When monoclinic Ga<sub>4</sub>HfGeSi<sub>2</sub>O<sub>14</sub> [Cm] is calculated with MACE-MPA-0 (machine-learned potential) (remark: without LO-TO splitting), the ω<sub>max</sub>(Γ) is 1030 1/cm.

We ran rev-vdW-DF2 on trigonal ordered In<sub>0.5</sub>Sc<sub>0.5</sub>N [P3m1] (-1% [1-100] uniaxial strain) and found that its m<sub>e</sub>* is 0.20 m0.

When trigonal SrCdAlSi<sub>2</sub> [P3m1] is calculated with DFT-LDA, the computed band-gap energy is 0.00 eV.

When TiBiFe2O6 [R3] (-0.75% uniaxial strain along [0001]) is calculated with SevenNet-0 (machine-learned potential) (remark: not the ground state), the strain energy is 0.214 meV per atom and the σ (uniaxial, tension positive) is -0.756 GPa.

When tetragonal PtCu [P4/mmm] (at 9 GPa) is calculated with WC, the V/N is 12.8 Å^3/atom.

We ran DFT (PBE) on tetragonal lanthanum copper oxysulfide (LaCuOS) [P4/nmm] and found that its crystal density is 6.091 g/cm³, its mean nearest-neighbor separation is 2.394 Å, its a-axis lattice constant is 3.996 Å, its c is 8.556 Å and its S-site bond length averaged over the 4 nearest neighbours is 2.421 Å. In experiments on it, the density is 6.14 g/cm³ (measured density) and a = 3.999, c = 8.522 Å (polycrystal, X-ray diffraction).

We ran DFT (PBE) on trigonal barium hafnium sulfide (BaHfS<sub>3</sub>) [P3m1] and found that its ΔE<sub>f</sub> is -1.62 eV per atom.

We ran DFT (PBE) on rutile-type zirconia (+1.2% isotropic strain within the (100) plane) (remark: without LO-TO splitting) and found that its ω<sub>max</sub>(Γ) is 741 1/cm. Experimentally, unstrained ZrO2 (monoclinic, P21/c) has a highest zone-centre phonon of 757 cm⁻¹ (highest Raman-active mode, Raman spectroscopy).

When tetragonal Pb<sub>2</sub>ZrSnO<sub>6</sub> [P4/mmm] (at 9 GPa) is calculated with DFT (PBE), the m<sub>e</sub>* is 0.28 m0.

We ran r2SCAN meta-GGA on B2 HfRu (-3% isotropic strain within the (110) plane) and found that its lowest zone-centre optic mode frequency (negative when imaginary) is 168.3 1/cm.

When cubic GaNi<sub>2</sub>Cu [Fm-3m] is calculated with DFT (PBEsol), the V/N is 11.3 Å^3/atom.

We ran HSE03 on hexagonal indium monoselenide (InSe) [P6<sub>3</sub>/mmc] (using the InTe cell parameters) and found that its computed band-gap energy is 0.00 eV. Experimentally, unstrained InSe (γ) has a band gap of 1.25 eV (direct, bulk).

When monoclinic ordered Ga<sub>1.5</sub>Al<sub>0.5</sub>O<sub>3</sub> [Cm] is calculated with AM05, the computed direct band gap is 2.519 eV. In the lab, Ga1.5Al0.5O3 (alloy, monoclinic beta, C2/m) shows a band gap of 5.15 eV (film, XPS energy loss onset).

We ran rVV10 on hexagonal TaReS<sub>4</sub> [P-6m2] and found that its ΔE<sub>f</sub> is -0.77 eV per atom.

We ran r2SCAN meta-GGA on tetragonal Tl<sub>2</sub>NiSnTe<sub>4</sub> [I-42m] (remark: doubtful: it relaxed to a cell whose proportions differ from the given one's by over 8%) and found that its largest local spin magnetic moment μ<sub>spin</sub> is 1.178 μ_B.

We ran vdW-DF2 on monoclinic InCu<sub>7</sub>O<sub>4</sub> [C2/m] and found that its computed band-gap energy is 0.91 eV.

When monoclinic TaWMo<sub>2</sub>Se<sub>8</sub> [Cm] (+0.75% [010] uniaxial strain) is calculated with DFT-LDA, the strain energy is 0.615 meV per atom and the σ (uniaxial, tension positive) is 1.297 GPa.

We ran r2SCAN+SOC on trigonal InAl<sub>2</sub>As<sub>2</sub>Sb [P3m1] and found that its ΔE<sub>f</sub> is -0.39 eV per atom.

We ran DFT (PBEsol) on a two-dimensional (2D) nanosheet of GeSSe (remark: doubtful: the gap is so narrow that the bands may be crossed or inverted) and found that its computed direct band gap is 0.274 eV.

When cubic strontium titanate [Pm-3m] (at 6 GPa) is calculated with PBE0, the computed band-gap energy is 4.15 eV. As measured, SrTiO3 (cubic perovskite, Pm-3m) at ambient pressure has a band gap of 3.2 eV.

We ran DFT-LDA on trigonal potassium aluminum molybdate (KAlMo<sub>2</sub>O<sub>8</sub>) [P-3m1] (+2.4% isotropic strain within the (0001) plane) (remark: doubtful) and found that its m<sub>h</sub>* (harmonic average over directions) is 2.916 m0.

We ran DFT (PBEsol) on tetragonal ordered Cd<sub>0.8</sub>Hg<sub>0.2</sub>S [I-4] and found that its elastic stiffness coefficient c<sub>13</sub> is 54.86 GPa, its elastic stiffness coefficient c<sub>33</sub> is 73.81 GPa and its elastic stiffness coefficient c<sub>44</sub> is 25.89 GPa.

When rhombohedral AgGaOTe [R3m] (at 4 GPa) is calculated with DFT-LDA, the density of electronic states g(E) within roughly 0.2 eV on either side of the Fermi level is 0.330 states/eV per atom.

When trigonal Ta<sub>6</sub>CN<sub>2</sub> [P312] is calculated with r2SCAN meta-GGA, the density of electronic states g(E) within roughly 0.2 eV on either side of the Fermi level is 0.281 states/eV per atom.

We ran HSE06 hybrid DFT on monoclinic germanium dioxide (GeO<sub>2</sub>) [C2/c] and found that its computed band-gap energy is 5.58 eV. In the lab, GeO2 (rutile, P42/mnm) shows a band gap of 4.68 eV.

When rhombohedral LaYAl<sub>2</sub>O<sub>6</sub> [R32] (-0.5% isotropic strain within the (0001) plane) is calculated with MACE-MPA-0 (machine-learned potential), the strain energy is 0.757 meV per atom and the mean in-plane stress (negative in compression) is -2.257 GPa.

When tetragonal Nb<sub>2</sub>CN [P4/mmm] is calculated with DFT (PBEsol), the V/N is 10.7 Å^3/atom.

When tetragonal La<sub>2</sub>TiGaO<sub>6</sub> [P4/mmm] (at 5 GPa) is calculated with r2SCAN+D3(BJ)-ATM, the largest local spin magnetic moment μ<sub>spin</sub> is 0.385 μ_B.

When tetragonal FeCo<sub>2</sub> [I4/mmm] is calculated with r2SCAN meta-GGA, the lowest zone-centre optic mode frequency (negative when imaginary) is 162.1 1/cm.

When ZrGa2-type TiAl<sub>2</sub> (+2.25% [001] uniaxial strain) is calculated with PET-OMat-S (machine-learned potential), the strain energy is 3.576 meV per atom and the σ (uniaxial, tension positive) is 3.202 GPa.

When tetragonal Ca<sub>3</sub>CrReSe<sub>7</sub> [I4mm] is calculated with PET-OMat-S (machine-learned potential) (remark: without LO-TO splitting), the ω<sub>max</sub>(Γ) is 273 1/cm.

When Au8O3S [P-42m] (+1.6% biaxial strain in the (001) plane) is calculated with DFT-LDA, the m<sub>h</sub>* (harmonic average over directions) is 0.670 m0.